{"formula": "CoPtCu6", "sg": "No. 187", "xc": "PBE", "mass density [g/cm³]": 10.66, "average nearest-neighbor distance [Å]": 2.566, "lattice constant a [Å]": 5.201, "lattice parameter c [Å]": 4.225, "average of the 12 shortest interatomic distances from the Co site [Å]": 2.592}
{"formula": "rock salt WC", "case": "ε_biax = -1.5% in the (110) plane", "xc": "rev-vdW-DF2", "atomic volume [Å³ per atom]": 10, "experiment": "unstrained WC (P-6m2): volume = 10.32 Å³/atom (diffraction)"}
{"formula": "ordered GaTe0.5Se0.5", "sg": "No. 156", "case": "uniaxial strain ∥ [11-20]: +1.6%, transverse dimensions constant", "xc": "MACE-MPA-0+D3(BJ) (machine-learned potential)", "energy difference ΔE with respect to the unstrained lattice [meV atom⁻¹]": 1.531, "uniaxial stress (tension positive) [GPa]": 1.127}
{"formula": "CaCu2O2", "sg": "No. 141", "xc": "PBE+D3(BJ)", "calculated band-gap energy [eV]": 1.6}
{"formula": "ordered In0.6Ga0.2Al0.2As", "sg": "No. 160", "xc": "PBEsol", "atomic volume [Å³ per atom]": 26}
{"formula": "MoAs", "sg": "No. 109", "xc": "MACE-MPA-0 (machine-learned potential)", "atomic volume [Å³ per atom]": 16}
{"formula": "Hf2AuAl3", "sg": "R-3m", "case": "+1.2% biaxial strain in the (11-20) plane", "xc": "vdW-DF-cx", "density of states N(E) averaged over approximately EF ± 0.2 eV [states/eV per atom]": 0.706, "energy difference ΔE with respect to the unstrained lattice [meV atom⁻¹]": 4.485, "direction-averaged in-plane stress σip (positive for tension) [GPa]": 3.324}
{"formula": "PbSrTi2O6", "sg": "P4/mmm", "xc": "SevenNet-0 (machine-learned potential)", "atomic volume [Å³ per atom]": 12}
{"formula": "CdZn3STe3", "sg": "Pm", "xc": "PBE", "atomic volume [Å³ per atom]": 29}
{"formula": "Fe5CoPtNi", "sg": "No. 123", "case": "under uniaxial strain of -1.6% in the [010] direction", "xc": "PBE", "density of states N(E) averaged over approximately EF ± 0.2 eV [states/eV per atom]": 0.954, "spin polarization around the Fermi energy [%]": -46.90, "maximum site-projected spin moment [μB]": 2.631}
{"formula": "GaAl6As7", "sg": "No. 160", "case": "+3.38% shear deformation between [0001] and [1-100]", "xc": "PBE", "average nearest-neighbor distance [Å]": 2.472, "shortest As nearest-neighbour distance [Å]": 2.469, "longest As–X distance (X = first-shell neighbor) [Å]": 2.494}
{"formula": "HfMoCN", "sg": "P-6", "xc": "MACE-MPA-0 (machine-learned potential)", "atomic volume [Å³ per atom]": 12}
{"formula": "ZrHfCN", "sg": "No. 160", "xc": "r²SCAN", "density of states N(E) averaged over approximately EF ± 0.2 eV [states/eV per atom]": 0.223, "average Fermi velocity [10⁵ m/s]": 8.994}
{"formula": "MnFe2", "sg": "No. 65", "case": "+1.5% (001) biaxial strain, out-of-plane dimension fixed", "xc": "PBE", "density of states N(E) averaged over approximately EF ± 0.2 eV [states/eV per atom]": 1.132, "spin polarization around the Fermi energy [%]": 50.20, "maximum site-projected spin moment [μB]": 2.324, "energy difference ΔE with respect to the unstrained lattice [meV atom⁻¹]": 7.470, "direction-averaged in-plane stress σip (positive for tension) [GPa]": 6.888}
{"formula": "BaHfO2F2", "sg": "R3m", "xc": "SevenNet-0 (machine-learned potential)", "formation energy per atom [eV per atom]": -3.4}
{"formula": "B5N2P3", "sg": "Imm2", "xc": "PBE", "electron effective mass m* [m_e]": 0.34}